DFT results

r2SCAN gives Na2TaNbO6 (space group R3, no. 146) (+3% equibiaxial strain in (0001)) a cell volume per atom of 12 A^3/atom.
PBE gives B2 NiGa (space group Pm-3m) a cell volume per atom of 12 A^3/atom. In the lab, NiGa (Pm-3m) shows a volume of 12.02 Å³/atom (diffraction).
GFN1-xTB (tight binding) predicts that SnGe (space group F-43m) (at 4 GPa) has a cell volume per atom of 27 A^3/atom.
PBEsol predicts that Co5PdNi4 (space group P3m1, no. 156) (-1.5% equibiaxial strain in (0001)) has a cell volume per atom of 11 A^3/atom.
PBEsol gives Pt2PdNiGe4 (space group Pm, no. 6) (under uniaxial strain of -1.5% in the [001] direction) a cell volume per atom of 15 A^3/atom.
MACE-MPA-0 (machine-learned potential) predicts that Pt4GeV (space group P-6m2) (+1.2% biaxial strain in the (0001) plane) has a cell volume per atom of 16 A^3/atom.
PET-OMat-S (machine-learned potential) predicts that rutile-type IrO2 (under uniaxial strain of -2% in the [110] direction) has a cell volume per atom of 11 A^3/atom. In experiments on unstrained IrO2 (P42/mnm), the volume is 10.68 Å³/atom (diffraction).
CHGNet 0.3.0 (machine-learned potential) gives layered Li2MnO3 (space group C2/m) a cell volume per atom of 9 A^3/atom. In experiments on Li2MnO3 (C2/m), the volume is 8.24 Å³/atom (diffraction).
LDA predicts that PbCl2 (space group P63mc, no. 186) has a cell volume per atom of 26 A^3/atom. In the lab, PbCl2 (Pnma) shows a volume of 25.91 Å³/atom (diffraction).
RPBE predicts that NiAl2 (space group I4/mmm, no. 139) (-1% equibiaxial strain in (001)) has a cell volume per atom of 13 A^3/atom.
PET-OMat-S (machine-learned potential) predicts that AuIn4 (space group C2/m) (-0.8% uniaxial strain along [010]) has a cell volume per atom of 26 A^3/atom.
optB86b-vdW gives NiAs-type TiAs (space group P63/mmc, no. 194) (+1.6% equibiaxial strain in (0001)) a cell volume per atom of 18 A^3/atom.